Computed values

Ga2 In1 N3 in Immm; PBE; calculated density: 7.508 g/cm^3; average nearest-neighbour interatomic distance: 2.139 Å; unit-cell edge length a: 3.115 Å; unit-cell edge length b: 4.470 Å; lattice parameter c: 9.415 Å; ⟨d⟩ from the Ga site to its 6 NNs: 2.188 Å
Hf3 La1 Li1 O9 Pb1 in P3m1; PBE; calculated density: 8.036 g/cm^3; average nearest-neighbour interatomic distance: 2.087 Å; unit-cell edge length a: 5.810 Å; lattice parameter c: 7.299 Å; ⟨d⟩ from the Pb site to its 3 NNs: 2.484 Å
Sr2TiSnO6 in Pmm2; PBEsol; calculated density: 5.749 g/cm^3; average nearest-neighbour interatomic distance: 2.097 Å; unit-cell edge length a: 3.983 Å; unit-cell edge length b: 7.929 Å; lattice parameter c: 4.004 Å; ⟨d⟩ from the Sr site to its 8 NNs: 2.780 Å
Bi2O2S in I4/mmm; PBEsol; calculated density: 9.215 g/cm^3; average nearest-neighbour interatomic distance: 2.479 Å; unit-cell edge length a: 3.819 Å; lattice parameter c: 11.91 Å; ⟨d⟩ from the S site to its 20 NNs: 3.454 Å
Ba1 Ca1 O6 Zr2 in Amm2; PBEsol; calculated density: 5.285 g/cm^3; average nearest-neighbour interatomic distance: 2.144 Å; unit-cell edge length a: 8.256 Å; unit-cell edge length b: 5.833 Å; lattice parameter c: 5.949 Å; mean radius of the first coordination shell around the calcium site: 2.277 Å
Al4Te3 in R-3m; PBE+D3(BJ); calculated density: 4.947 g/cm^3; average nearest-neighbour interatomic distance: 2.846 Å; unit-cell edge length a: 3.985 Å; lattice parameter c: 35.95 Å; mean radius of the first coordination shell around the aluminum site: 2.841 Å
Pt3Zn7 in Im-3m; r²SCAN; calculated density: 10.19 g/cm^3; average nearest-neighbour interatomic distance: 2.559 Å; unit-cell edge length a: 8.793 Å; mean radius of the first coordination shell around the zinc site: 2.649 Å
Cs2 H6 In1 Tl1 in Fm-3m; PBEsol; calculated density: 5.545 g/cm^3; average nearest-neighbour interatomic distance: 2.256 Å; unit-cell edge length a: 8.913 Å; ⟨d⟩ from the Tl site to its 6 NNs: 2.494 Å
Ba1 Si1 in Cmcm; PBEsol; calculated density: 4.514 g/cm^3; average nearest-neighbour interatomic distance: 2.919 Å; unit-cell edge length a: 4.965 Å; unit-cell edge length b: 11.98 Å; lattice parameter c: 4.091 Å; ⟨d⟩ from the Si site to its 2 NNs: 2.468 Å [experiment: density 4.433 g/cm³ (X-ray), a = 5.028, b = 11.929, c = 4.131 Å (diffraction, on the paper's own axes)]
Co1 Fe3 Mn2 Ni4 in P4mm; PBE; calculated density: 8.539 g/cm^3; average nearest-neighbour interatomic distance: 2.477 Å; unit-cell edge length a: 2.494 Å; lattice parameter c: 17.85 Å; ⟨d⟩ from the Co site to its 12 NNs: 2.472 Å
Mo1 Re1 S1 Te3 in P3m1; PBE+D3(BJ); calculated density: 8.914 g/cm^3; average nearest-neighbour interatomic distance: 2.615 Å; unit-cell edge length a: 3.357 Å; lattice parameter c: 13.31 Å; ⟨d⟩ from the Mo site to its 6 NNs: 2.574 Å
C3 Ge1 Pb4 in P3m1; rev-vdW-DF2; calculated density: 8.874 g/cm^3; average nearest-neighbour interatomic distance: 2.375 Å; unit-cell edge length a: 3.885 Å; lattice parameter c: 13.42 Å; mean radius of the first coordination shell around the lead site: 2.346 Å
Al1 As1, -1.5% biaxial strain in the (001) plane; PBE; calculated density: 3.653 g/cm^3; average nearest-neighbour interatomic distance: 2.469 Å; minimum first-shell coordination distance d$_{min}$ of As: 2.469 Å; longest As bond length in the first coordination shell: 2.469 Å; ε$_⊥$ (normal to the (001) plane): 1.398 % [experiment: unstrained Al1 As1 (zincblende, F-43m): density 3.76 g/cm³ (calculated from lattice parameter)]
Al1 As2 Ga1 in Cm, Cm order with 56% unlike pairs; PBEsol; calculated density: 4.451 g/cm^3; average nearest-neighbour interatomic distance: 2.458 Å; unit-cell edge length a: 14.91 Å; unit-cell edge length b: 4.015 Å; lattice parameter c: 9.579 Å; cell angle beta (conventional cell): 105.8 °
B1 Nb2 in P-3m1; PBEsol; calculated density: 7.592 g/cm^3; average nearest-neighbour interatomic distance: 2.243 Å; unit-cell edge length a: 3.157 Å; lattice parameter c: 4.981 Å; ⟨d⟩ from the B site to its 6 NNs: 2.243 Å
Al2 Hf1 O6 Sn1 in P4/mmm; PBE; calculated density: 7.227 g/cm^3; average nearest-neighbour interatomic distance: 1.993 Å; unit-cell edge length a: 3.701 Å; lattice parameter c: 7.501 Å; ⟨d⟩ from the Sn site to its 12 NNs: 2.764 Å